First-principles data

r2SCAN predicts that Cd<sub>4</sub>ZnSe<sub>2</sub>Te<sub>3</sub> [Imm2] has a theoretical band gap of 1.1 eV.
PBE0@PBE predicts that Be3ZnO4 [I-42m] (+1.5% biaxial strain in the (001) plane) has a theoretical band gap of 7.0 eV.
HSE06 gives cinnabar-type HgSe [P3<sub>2</sub>21] a theoretical band gap of 1.2 eV. Measurements on HgSe (F-43m) find a band gap of 0.0 eV (zero-gap material).
r2SCAN predicts that CsBiF<sub>4</sub> [R-3m] has a theoretical band gap of 5.2 eV.
PBE gives BaBiSe2Br [I4mm] a theoretical band gap of 0.0 eV.
optB88-vdW gives Si<sub>7</sub>C [P-43m] (+0.8% biaxial strain in the (111) plane) a theoretical band gap of 0.0 eV.
r2SCAN gives LiBS<sub>2</sub> [R3m] a theoretical band gap of 1.3 eV.
optB88-vdW gives BaNbMnSb<sub>2</sub> [I-4m2] (on the lattice of BaNbMnAs2) a theoretical band gap of 0.0 eV.
HSEsol predicts that ordered Sn<sub>0.125</sub>Si<sub>0.375</sub>Ge<sub>0.5</sub> [Pmm2] has a theoretical band gap of 0.8 eV.
AM05 gives gamma′-Fe<sub>4</sub>C (+2.4% uniaxial strain along [110], other dimensions held) a theoretical band gap of 0.0 eV.
PBE gives CoCuAl<sub>2</sub> [P4/mmm] (-3% uniaxial strain along [001]) a theoretical band gap of 0.0 eV.
SCAN predicts that SrBaHf₂O₆ [#123] has a theoretical band gap of 4.2 eV.
MS2 predicts that ordered Si<sub>0.5</sub>Sn<sub>0.5</sub>O<sub>2</sub> [P-4m2] has a theoretical band gap of 1.7 eV.
PBE+D3(BJ) gives RbP<sub>2</sub>BiSe<sub>6</sub> [P2<sub>1</sub>] (on the lattice of KP2BiSe6) a theoretical band gap of 1.8 eV.
PBEsol gives a 2D slab of ordered Bi<sub>2</sub>Se<sub>0.5</sub>Te<sub>2.5</sub> (+3.6% uniaxial strain in its plane, at right angles to a shortest lattice vector) a theoretical band gap of 0.6 eV.
r2SCAN predicts that B2 RuAl [Pm-3m] (at 4 GPa) has a theoretical band gap of 0.0 eV. Experiment gives RuAl (Pm-3m) at ambient pressure a band gap of 0 eV (metallic, no gap).
vdW-DF2 predicts that W3SnSe5Te3 [Pm] (-3% uniaxial strain along [010]) has a theoretical band gap of 0.0 eV.
HSE06@PBE gives BaSnN<sub>2</sub>C<sub>2</sub>S<sub>2</sub>Cl<sub>2</sub> [Pm] (-0.8% biaxial strain in the (001) plane) (remark: doubtful: the step to a band edge, which was taken from another method's bands, may not hold here) a theoretical band gap of 3.4 eV.
PBEsol gives ordered Hf<sub>0.5</sub>Zr<sub>0.5</sub>O<sub>2</sub> [Pc] a theoretical band gap of 3.9 eV.
PBE predicts that Ag<sub>2</sub>InSn [Cmmm] (+2% biaxial strain in the (010) plane) has a theoretical band gap of 0.0 eV.
B3LYP predicts that Cu<sub>2</sub>GaAlO<sub>4</sub> [P-3m1] (+1.2% biaxial strain in the (10-10) plane) has a theoretical band gap of 3.2 eV. Experimentally, unstrained CuAl0.5Ga0.5O2 (alloy, R-3m) has a band gap of 2.84 eV (optical absorption).
HSE06 predicts that Na<sub>2</sub>Sb<sub>4</sub>O<sub>11</sub> [R-3c] (+2% biaxial strain in the (10-10) plane) has a theoretical band gap of 2.4 eV.
HSE06 predicts that Cd<sub>4</sub>GeS<sub>6</sub> [Cc] (on the lattice of Cd4SiS6) has a theoretical band gap of 2.5 eV. Measurements on unstrained Cd4GeS6 (Cc) find a band gap of 2.52 eV.
HSE06@PBE predicts that SbBN<sub>2</sub> [P-3m1] has a theoretical band gap of 2.4 eV.
GW (G0W0@PBE) gives KCl a theoretical band gap of 8.2 eV. Experiment gives it a band gap of 8.5 eV.
PBE+SOC gives ordered W<sub>0.75</sub>Mo<sub>0.25</sub> [C2/m] (R-3m order) a theoretical band gap of 0.0 eV.
LDA predicts that CrAl<sub>2</sub>B<sub>2</sub> [Imm2] has a theoretical band gap of 0.0 eV.
B3PW91 gives rock-salt AgCl [Fm-3m] (-1.6% uniaxial strain along [001]) a theoretical band gap of 2.2 eV. Experiment gives unstrained AgCl (rock-salt, Fm-3m) a band gap of 3.3 eV (indirect).
LDA predicts that YAg<sub>3</sub>B [Pm-3m] (on the lattice of YRh3B) has a theoretical band gap of 0.0 eV.
PBEsol+SOC predicts that a 2D slab of ordered MoS<sub>1.5</sub>Se<sub>0.5</sub> (+0.5% biaxial strain in its plane) has a theoretical band gap of 1.5 eV.
B3LYP gives HfO<sub>2</sub> [P3<sub>1</sub>21] a theoretical band gap of 6.2 eV. In the lab, HfO2 (phase not stated) shows a band gap of 5.8 eV (approximate).
r2SCAN predicts that ordered Ta<sub>0.5</sub>Nb<sub>0.5</sub>C [P-6m2] (at 20 GPa) has a theoretical band gap of 0.0 eV.